Simulation summary

vdW-DF-cx run on HoAu2 [I4/mmm] finished: energy of formation = -0.9 eV/atom
PBE0 run on huntite-type YAl3(BO3)4 finished: computed band gap = 8.2 eV; vs lab value: optical gap 7.5 eV (ultraviolet transmission cutoff)
BLYP run on gamma-TiAl [P4/mmm] finished: bulk modulus = 104 GPa; vs lab value: TiAl (γ, P4/mmm): bulk modulus 111 GPa
PBE+D3 run on A15 Nb3Au finished: energy of formation = -0.1 eV/atom
vdW-DF2 run on K2PdSe10 [Pbam] finished: volume = 33 Å³/atom
r2SCANh run on delafossite CuGaO2 [R-3m] finished: volume = 11 Å³/atom; vs lab value: volume 11.32 Å³/atom (diffraction)
rev-vdW-DF2 run on YTe3 [#63] finished: volume = 30 Å³/atom
optB86b-vdW run on CeCu2Si2 [#139] finished: isotropic shear modulus = 75.6 GPa, isotropic Young's modulus = 187 GPa, isotropic Poisson's ratio = 0.237, elastic constant C11 = 214 GPa, elastic constant C12 = 53.1 GPa, elastic constant C13 = 84.6 GPa
PBE+U run on tetragonal SrMoO4 (remark: the highest of several in any direction) finished: LO phonon at Γ = 886 cm⁻¹
PBE+D3 run on BaNiF4 [#36] finished: energy of formation = -2.8 eV/atom
rev-vdW-DF2 run on BaFe2Se3 [#62] finished: spin moment of Fe = 2.27 μB; vs lab value: ordered moment 2.75 μB (for Fe, at 5 K, by neutron diffraction, on a powder)
vdW-DF-cx run on B1 PbTe finished: isotropic shear modulus = 26.5 GPa, isotropic Young's modulus = 66.3 GPa, isotropic Poisson's ratio = 0.249, elastic constant C11 = 126 GPa, elastic constant C12 = 3.1 GPa, elastic constant C13 = 3.1 GPa; vs lab value: shear modulus 21.1 GPa (300 K, from measured sound speeds, ultrasonic pulse-echo), Young's modulus 56.9 GPa, Poisson's ratio 0.28 (rock salt, ultrasonic sound velocity), C11 107.2 GPa (302 K, ultrasonic pulse-echo), C12 7.64 GPa (single crystal, 303.2 K)
r2SCANh run on K2Mn(SO4)2·2H2O [#2] finished: spin moment of Mn = 4.28 μB
MS2 run on zinc-blende AlP [#216] (remark: without LO-TO splitting) finished: top optical phonon = 452 cm-1; vs lab value: zone-centre TO phonon 54.6 meV (300 K)
revTPSS run on NaSc(SeO3)2 [Pnma] finished: volume = 15 Å³/atom; vs lab value: volume 14.24 Å³/atom (298 K, diffraction)
PBE run on otavite (CdCO3) finished: lattice constant a = 4.996 Å, lattice constant c = 16.634 Å; vs lab value: a = 4.92, c = 16.296 Å (X-ray powder diffraction)